MgY2Cu2 (P4/mbm): calculated and measured properties

Lattice constant a
- expt.: 7.627 Å (X-ray diffraction)
- calculated, r2SCAN meta-GGA: 7.669 Å

Volume
- expt.: 21.76 Å³/atom (diffraction)
- calculated, PET-OMAD-S (machine-learned potential): 20.82 Å³/atom
- calculated, PET-OMat-S (machine-learned potential): 21.62 Å³/atom
- calculated, r2SCAN meta-GGA: 21.57 Å³/atom
- calculated, DFT (PBE): 21.78 Å³/atom
- calculated, r2SCAN+SOC: 21.55 Å³/atom
- calculated, r2SCAN+D3(BJ): 21.08 Å³/atom
- calculated, DFT (PBEsol): 20.83 Å³/atom

Lattice constant c
- expt.: 3.741 Å (X-ray diffraction)
- calculated, r2SCAN meta-GGA: 3.665 Å